Calculated properties

[LDA] wurtzite-derived Mg₂PN₃, uniaxial [001] strain of +1%: theoretical min. direct gap = 4.539 eV
[HSE06] KBiS2 [P-3m1]: theoretical min. direct gap = 2.459 eV [experiment: KBiS2 (alloy, Fm-3m): band gap 1.23 eV (diffuse reflectance)]
[HSE12s] Ga₄InSb₅ [R3m], pressurized to 4.5 GPa: theoretical min. direct gap = 0.861 eV
[HSE06] CaSrO₄ [P2/c]: theoretical min. direct gap = 5.233 eV